## Li$_{2}$PbGeS$_{4}$ [I$\bar{4}$2m]
r2SCAN results
heat of formation: -0.95 eV per atom

## CsCoCl3 [P63/mmc]
r2SCAN+U+rVV10 results
heat of formation: -1.62 eV per atom

## TiSnO$_{4}$ [I$\bar{4}$m2]
r2SCAN results
heat of formation: -2.52 eV per atom

## Ca$_{3}$SeO$_{6}$ [R$\bar{3}$]
r2SCAN results
heat of formation: -2.35 eV per atom

## RhPS [P2$_{1}$3]
r2SCAN results
heat of formation: -0.85 eV per atom

## NiAs-type titanium arsenide
r2SCAN results
heat of formation: -1.05 eV per atom

## LaMn3Rh4O12 [Im-3]
r2SCAN+U results
heat of formation: -1.77 eV per atom

## NdAsO4 [I41/a]
r2SCAN results
heat of formation: -2.57 eV per atom

## sodium iron arsenide (NaFeAs) [P4/nmm]
r2SCAN results
heat of formation: -0.41 eV per atom

## BaSrAg$_{2}$Se$_{2}$F$_{2}$ [P4mm]
r2SCAN results
heat of formation: -2.27 eV per atom

## Sr2CoWO6 [C2/m]
r2SCAN+U results
heat of formation: -2.63 eV per atom

## Ti$_{3}$MoN$_{4}$ [Pm$\bar{3}$m]
r2SCAN results
heat of formation: -1.50 eV per atom

## Ca4IrO6 [R-3c]
r2SCAN results
heat of formation: -2.60 eV per atom

## silver indium telluride (AgInTe$_{2}$) [P$\bar{4}$m2]
r2SCAN+rVV10 results
heat of formation: -0.32 eV per atom
lab value: AgInTe2 (I-42d): formation enthalpy = -115 kJ/mol, or -0.298 eV per atom (at 298 K, by electromotive force measurements)

## OsO2 [P42/mnm]
r2SCAN results
heat of formation: -1.05 eV per atom
lab value: formation enthalpy = -1.02 eV/atom (298 K)

## Sr$_{2}$Fe$_{2}$O$_{5}$ [Ima2]
r2SCAN+U results
heat of formation: -2.42 eV per atom
lab value: formation enthalpy = -509.6 kcal/mol, or -2.455 eV/atom (298 K)

## Ba2Nb6O15(TeO3)2 [C2/m]
r2SCAN results
heat of formation: -2.68 eV per atom

## Pb$_{2}$WO$_{5}$ [C2/m]
r2SCAN results
heat of formation: -1.87 eV per atom

## BiCr$_{3}$(BO$_{3}$)$_{4}$ [R32]
r2SCAN+U results
heat of formation: -2.42 eV per atom

## Li2SnTeO6 [Pnn2]
r2SCAN results
heat of formation: -1.75 eV per atom

## Ca$_{2}$PI [R$\bar{3}$m]
r2SCAN+rVV10 results
heat of formation: -1.65 eV per atom

## CuNb3O8 [P21/c]
r2SCAN results
heat of formation: -2.57 eV per atom

## BaZnTe₂O₇ [Ama2]
r2SCAN results
heat of formation: -1.70 eV per atom

## BaB$_{2}$S$_{4}$ [Cc]
r2SCAN results
heat of formation: -1.15 eV per atom

## TaNiGa [F$\bar{4}$3m]
r2SCAN results
heat of formation: -0.40 eV per atom

## orthorhombic gadolinium nickelate
r2SCAN+U results
heat of formation: -2.45 eV per atom

## PdP$_{2}$O$_{6}$ [Pmna]
r2SCAN results
heat of formation: -1.87 eV per atom

## La$_{3}$GaCrS$_{7}$ [P6$_{3}$]
r2SCAN results
heat of formation: -1.93 eV per atom

## Ba$_{2}$ZnGe$_{2}$OS$_{6}$ [P$\bar{4}$2$_{1}$m]
r2SCAN results
heat of formation: -1.47 eV per atom

## Na$_{3}$VO$_{4}$·3H$_{2}$O [R3]
r2SCAN results
heat of formation: -1.68 eV per atom

## MgIn2O4 [P4122]
r2SCAN results
heat of formation: -2.15 eV per atom

## K3IrH6 [Fm-3m]
r2SCAN results
heat of formation: -0.47 eV per atom